Computed values

With r²SCAN+D4, we obtain for YFe3 (R-3m) a spin contribution to the Y magnetic moment of 0.53 μ_B and a spin contribution to the Fe magnetic moment of 2.68 μ_B. Experimentally, YFe3 (R-3m) has an ordered moment of 1.77 μB (polycrystal, for Fe, 2 K, mean over Fe sites).